Computed values

AsCrNi (space group P-62m), +4.5% shear strain between [11-20] and [1-100]; revPBE; magnetic moment 1.05 μB/atom; vs expt.: AsCrNi (P-62m): net moment = 0.37 μB/atom (at 4.2 K, from magnetisation, by an Arrott plot, on a polycrystal)